Simulation summary

HSE06 run on amorphous multicomponent oxide with In, Ga and Zn cations in a mole ratio of 1:1:4, O vacancy (charge +1; the missing O was bonded to 1 Ga and 2 Zn; nearest metals Ga at 1.8 Å, Zn at 2.0 Å, Zn at 2.3 Å, Zn at 3.1 Å and Zn at 3.1 Å) (remark: not checked against measurements; a learned potential made the glass) finished: energy relative to the average of the two neighboring charge states (positive if this form is never stable) = 0.53 eV
r2SCAN with semicore states run on amorphous Ga-Zn-O with Ga:Zn = 5:1, O atom (bonded to 3 Ga at 1.85 to 1.99 Å), no defects, quench #2 (remark: such values missed their lab check; a learned potential made the glass) finished: ¹⁷O C_Q = 5.21 MHz
r²SCAN run on amorphous In-Zn-O with In:Zn = 5:1, O atom (bonded to 2 In and 2 Zn; 2.93 Å from the defect) at an O vacancy (charge 0; the missing O was bonded to 4 In; nearest metals In at 2.1 Å, In at 2.2 Å, In at 2.6 Å, In at 2.7 Å and Zn at 3.3 Å) (remark: not checked against measurements; a learned potential made the glass; the structure isn't a minimum in HSE06; with the core hole its sign may differ) finished: O 1s binding energy shift without final-state effects, relative to the O average in the defect-free film = 0.05 eV, initial-state O 1s core-level shift (CLS) from the same atom's binding energy in the pristine structure = -0.28 eV
r2SCAN+rVV10 run on amorphous TiO2 network, one H2O molecule, guest stationary in the most stable position of one cell, its centre 2.32 Å from the nearest atom of the empty glass, nearest guest–host pair H–O at 1.95 Å (remark: a learned potential made the glass; for the intact gas, which may also react with the glass) finished: harmonic vibrational frequency of the guest's highest mode with the glass atoms frozen = 3550 cm^-1, 2nd highest harmonic frequency of the guest (host atoms fixed) = 3490 cm^-1, 3rd highest guest harmonic frequency in the frozen-host approximation = 1580 cm^-1, 4th largest harmonic wavenumber of the guest species with the host immobilized = 720 cm^-1, 5th largest harmonic wavenumber of the guest species with the host immobilized = 630 cm^-1, 6th largest harmonic wavenumber of the guest species with the host immobilized = 550 cm^-1
r2SCAN+rVV10 run on β2(2×4) reconstruction of otherwise bare GaAs(001), reaction AsH2* + H* → AsH* + H2(g) (elimination from an adsorbed fragment; the group's H leaves with the other site's H) at a threefold atom at the trench's edge and the dimer atom that it bears (Ga-AsH2 and As-H), 2.55 nm² supercell (remark: not checked against measurements) finished: activation energy = 1.84 eV
HSE06 run on bixbyite In2O3 in Ia-3, aluminum substitutional on indium, lowest-energy configuration for each charge state (remark: its two charges lie on unlike sites or axes; not checked against measurements) finished: E(+1/0) - E_VBM = 0.41 eV, pressure derivative of the (+1/0) level position above the valence-band maximum = -11 meV/GPa, pressure coefficient of E_C − ε(+1/0) = 48 meV/GPa
PBEsol run on rutile SnO2 in P42/mnm, interstitial Cl, in the lowest form on its migration path (remark: a rival form or path lies close; not checked against measurements) finished: relaxation volume (charge state +1, electron reservoir at the VBM) = 16.8 Å^3, relaxation volume of the defect with charge +1, electron chemical potential at the CBM = 25.4 Å^3
HSE06 run on cubic CaF2 in Fm-3m, oxygen substitutional on fluorine finished: shortest O–Ca bond length, q = -1 = 2.21 Å, O off-site displacement, q = -1 = 0.00 Å
transition-state theory on ωB97M(2)//ωB97M-V run on gas-phase reaction ZnBr2 + H2O → ZnBr(OH) + HBr (remark: not checked against measurements; the saddle lies below the separated products; the barrier from the reactants' complex may be much higher) finished: log10(k′/s⁻¹), with k′ the pseudo-first-order rate constant at 100 Pa co-reactant and 200 °C = -4.1, log10(k′/s⁻¹), with k′ the pseudo-first-order rate constant at 100 Pa co-reactant and 300 °C = -2.6, log10(k′/s⁻¹), with k′ the pseudo-first-order rate constant at 100 Pa co-reactant and 400 °C = -1.6
r2SCAN+rVV10 run on m-phase ZrO2 (space group P21/c) with 12.5% Si on the cation sublattice in a clustered, adjacent-site configuration, Zr28Si4O64 cell at its equilibrium lattice parameters (remark: not checked against measurements; the monoclinic phase is strongly distorted) finished: B_VRH = 173 GPa, Hill shear modulus, G_H = 80 GPa
PBEsol ΔSCF on HSE06 geometries run on SiO2 on the polar faces of GaN, Ga atom (bonded to 1 H at 1.88 Å and 4 N at 1.97 to 2.00 Å; bonded to the added H; 4.0 Å into the GaN from the interface at the N face (000-1) of GaN) at interstitial H (charge -1; 4.6 Å into the GaN from the interface at the N face (000-1) of GaN) in a stack (remark: atoms' shifts narrowly missed their lab check; one small model of the interface) finished: ΔE_B(Ga 2p) relative to the same atom in the defect-free system = -0.63 eV, Ga 2p ΔBE, initial-state part (with defect minus without, same atom) = -0.62 eV, final-state (screening) contribution to the Ga 2p binding energy shift relative to the same atom in the defect-free structure = -0.01 eV
HSE06 run on free-standing puckered SnS ML with Sn at one S site (remark: such values missed their lab check) finished: E(+1/0) - E_VBM = 0.64 eV, E_CBM - E(+1/0) = 1.59 eV, charge-state transition energy E(+1/0) on the absolute vacuum scale = -4.57 eV, E(0/-1) - E_VBM = 1.52 eV, E_CBM - E(0/-1) = 0.71 eV, charge-state transition energy E(0/-1) on the absolute vacuum scale = -3.69 eV
LDA on r2SCAN+rVV10 geometries run on shorted PbTiO3-based FeCAP (P4mm phase, (001) orientation) with Pt(001) electrodes, 17 cation planes thick, ending in TiO2, fcc Pt strained to fit the film, abrupt single-domain model, with Sn in place of all the outermost cations at its top interface, at the top electrode (remark: the same calculation in r2SCAN+rVV10 missed its lab check; carriers spilled into the film in r2SCAN+rVV10, so barriers and fields reflect a pinned band edge, not the interface; includes any change in the interface's bonding) finished: Δφ_Bn on switching P from pointing toward the electrode to pointing away from it = -1.46 eV
ωB97M-V//ωB97X-D3(BJ) run on gas-phase oxidative addition RhCp(CO) + CH3OH → RhH(CH3O)Cp(CO) finished: Eckart tunnelling factor κ at 100 °C for the highest TS = 2.2, Eckart tunnelling factor κ at 200 °C for the highest TS = 1.7, Eckart tunnelling factor κ at 300 °C for the highest TS = 1.4, Eckart tunnelling factor κ at 400 °C for the highest TS = 1.3
rev-vdW-DF2 run on Co(CH2CCH2)(CO)3* dissociation into Co(CO)3* and CH2CCH2* on Co(0001) (remark: this method missed its lab check) finished: barrier height from the adsorbed reactant to the transition state = 0.41 eV
PBEsol run on cubic Li3Pd in Fm-3m finished: a-axis length = 6.101 Å [experiment: a = 6.187 Å (diffraction)]
transition-state theory on RPBE with r2SCAN+rVV10's prefactor run on lone iridium adatom at an A step on Ir(111) whose edge has indium in every second site (remark: the same calculation in r2SCAN+rVV10 missed its lab check on barriers; the adatom is metastable, as it's lower once it enters or rearranges the surface; the added element's arrangement is assumed; the prefactor is assumed, and may be tenfold off) finished: step-edge exchange rate per path for adatom descent at 25 °C = 1.3e+10 s⁻¹, step-edge exchange rate per path for adatom descent at 100 °C = 3.6e+10 s⁻¹, step-edge exchange rate per path for adatom descent at 250 °C = 1.2e+11 s⁻¹
r²SCAN run on amorphous multicomponent oxide with In, Ga and Zn cations in a mole ratio of 4:2:3, O atom (bonded to 2 In and 1 Ga; to 3 In and 1 Ga without the defect; 2.46 Å from the defect) at an O vacancy (charge +2; the missing O was bonded to 4 In; nearest metals In at 2.3 Å, In at 2.3 Å, In at 2.6 Å, In at 2.6 Å and In at 3.3 Å) (remark: such values missed their lab check; a learned potential made the glass; the sign means little, as η is near 1) finished: ¹⁷O C_Q = 4.18 MHz, η (EFG) = 0.92
a collision-limit estimate on ωB97M-V//PBE0-D3(BJ) run on gas-phase reaction [TiH4]2 → 2 TiH4 (remark: not checked against measurements; unsure, as CCSD(T) disagrees) finished: log10 of the upper limit to the high-pressure-limit rate constant (s⁻¹) at 200 °C = -1.2, log10 of the upper limit to the high-pressure-limit rate constant (s⁻¹) at 300 °C = 1.9, log10 of the upper limit to the high-pressure-limit rate constant (s⁻¹) at 400 °C = 4.0
HSE06 ΔSCF on r2SCAN geometries run on monoclinic HfO2, aluminum substitutional on hafnium next to a tin substitutional on hafnium, charge -1, atom: Al with 6 O at 1.85 to 2.10 Å, part of the defect (remark: such values missed their lab check, which had only other elements) finished: Al 2p core-level shift with respect to Al_Hf in the -1 charge state = -0.05 eV
r2SCAN+rVV10//rev-vdW-DF2 run on atomic F adsorbed on Si-terminated C49-TiSi2(021) (axes a < c < b) (remark: the same calculation in rev-vdW-DF2 missed its lab check on binding energies) finished: Gibbs adsorption energy within the harmonic approximation at 200 °C and 10 Pa = -4.11 eV, Gibbs adsorption energy within the harmonic approximation at 300 °C and 10 Pa = -3.90 eV, Gibbs adsorption energy within the harmonic approximation at 400 °C and 10 Pa = -3.69 eV
binary-encounter-Bethe (BEB) theory on Hartree-Fock orbitals with an ωB97M-V threshold run on gaseous Nb(OEt), name: ethoxoniobium (remark: not checked against measurements; Hartree-Fock's electronic state may differ from DFT's) finished: total electron impact ionisation cross-section at 50 eV = 12.4 Å², total electron impact ionisation cross-section at 70 eV = 12.9 Å², total electron impact ionisation cross-section at 100 eV = 12.4 Å², total electron impact ionisation cross-section at 200 eV = 9.82 Å², total electron impact ionisation cross-section at 500 eV = 5.78 Å², total electron impact ionisation cross-section at 1000 eV = 3.51 Å²
HSE06-D3(BJ)//r2SCAN+rVV10 run on Cu2O(100) with 5.6 bridging OH per nm² (a model of copper's native oxide), reaction Ru(PhEt)(Et-chd) → Ru(PhEt)* + Et-chd (Ru(PhEt)(Et-chd) = (1-ethyl-1,4-cyclohexadiene)(ethylbenzene)ruthenium), 1.43 nm² cell (remark: r2SCAN+rVV10 missed its lab check on barriers; a higher saddle may lie on the way; a lower path may exist) finished: transition-state level, with the zero of energy at the separated reactants = 1.17 eV
r2SCAN+rVV10 run on unsupported 6-cation-layer ZrO2 (-111) slab cleaved from the monoclinic P21/c phase, no surface passivation, Y incorporated on Zr sites of the second cation layer from the top, 2 per 44 Å² cell along with 1 oxygen vacancy (remark: not checked against measurements; the k-mesh can miss a band edge) finished: IP (surface near the dopants) = 6.33 eV, ionization energy at the surface far from the dopants = 6.85 eV, E_EA at the dopant-side face = 2.33 eV, EA (far face) = 2.84 eV, computed bandgap energy (counting any surface states) = 4.0 eV
PBE0-D3(BJ) on r2SCAN+rVV10 geometries run on amorphous SiC:H with a hydrogen content of 42 at.% (simulation cell Si40C44H60), reaction Si-C + HF → Si-F + H-C of one molecule with one Si-C bond, single typical site, bond length 1.92 Å, first shell of target Si: 4 C, of leaving C: 2 H and 2 Si, angles to the bond at C: 103°, 109°, 120° (remark: barely checked against measurements; the glass is a bond-switching model; probably about 0.2 eV too low, to judge by coupled cluster on molecules; the highest of 2 saddles) finished: energy of the transition state with respect to the separated reactants (free molecule and glass) = 2.13 eV, transition-state energy above the molecule's lowest state beside the bond = 1.65 eV
ωB97M-V//ωB97X-D3(BJ) run on gaseous BMeI2, name: diiodo(methyl)borane finished: cation relaxation energy (E_rearranged − E_neutral geometry) = -0.35 eV, E(anion//anion) − E(anion//neutral) = -0.40 eV
ωB97X-D3(BJ) run on gaseous MoOCl(NEt2)⁻, doublet, anion of: chloro(diethylamido)oxomolybdenum finished: Hirshfeld N_α − N_β for the Cl atom = 0.06, Hirshfeld spin population on the NEt2 ligand = 0.06
HSE06 (partly with r2SCAN force constants) + T-matrix and Boltzmann transport run on 4H-SiC, sodium substitutional on carbon, polytype 4H, h site, charge q = +3, relaxed off-site into a configuration resembling Na_i–V_C, free-carrier scattering omitted, defect density 1e20/cm³ (remark: the same calculation in r2SCAN missed its lab check on dopants that give free carriers; the defect's scattering is probably a little low; from a small supercell, whose images affect the defect strongly) finished: average phonon-defect scattering rate at 2 THz = 4.5 ns⁻¹, average phonon-defect scattering rate at 3 THz = 420 ns⁻¹, average phonon-defect scattering rate at 4 THz = 190 ns⁻¹, average phonon-defect scattering rate at 6 THz = 53 ns⁻¹, average phonon-defect scattering rate at 8 THz = 170 ns⁻¹, average phonon-defect scattering rate at 12 THz = 170 ns⁻¹
r²SCAN run on orthorhombic antipolar Hf0.5Zr0.5O2 (space group No. 61, Pbca) containing titanium on 6.25% of its cation sites, ε_xx = ε_yy = +2% referred to the polar phase's (001) plane, this phase's own lowest-energy orientation, one SQS realization, Hf15Zr15Ti2O64 (remark: not checked against measurements) finished: computed bandgap energy (counting any defect levels) = 3.3 eV
B2GP-PLYP-D3(BJ)//ωB97X-D3(BJ) run on gaseous Hf(OMe), name: methoxohafnium (remark: not checked against measurements) finished: vertical ionization potential = 6.24 eV, adiabatic ionisation potential (AIP) = 6.03 eV
transition-state theory on rev-vdW-DF2//r2SCAN+rVV10 run on bare Si(001)-(2×1) surface, biaxial strain −3.0%, reaction Bi (second layer) + Si (top layer) → Bi (top layer) + Si (second layer) (direct exchange between the top two layers; the two bonded atoms swap places directly, with no adatom or vacancy to help), 2.22 nm² supercell (remark: not checked against measurements) finished: common logarithm of the rate constant in s⁻¹ for going from an intermediate over the barrier at 400 °C = 9.7, common logarithm of the rate constant in s⁻¹ for going from an intermediate over the barrier at 600 °C = 10.5, common logarithm of the rate constant in s⁻¹ for going from an intermediate over the barrier at 800 °C = 10.9, common logarithm of the rate constant in s⁻¹ for going from an intermediate over the barrier at 1000 °C = 11.3
ωB97X-D3(BJ) run on product complex of the vapor-phase ligand redistribution IrF6 + AlH(CH3)2 → IrHF5 + Al(CH3)2F, S = 3/2 finished: entropy with respect to the infinitely separated reactants (298 K, 1 bar) = -123.4 J/(mol K), F···Al separation in the shorter of the additional bonds joining the reactants = 1.78 Å, Mayer BO (F-Al, shorter additional reactant–reactant bond) = 0.70, F···Al separation in the longer of the additional bonds joining the reactants = 1.92 Å, Mayer bond order of the longer additional F-Al bond between the two reactants = 0.48, Hirshfeld fragment charge (first reactant) = -0.50 e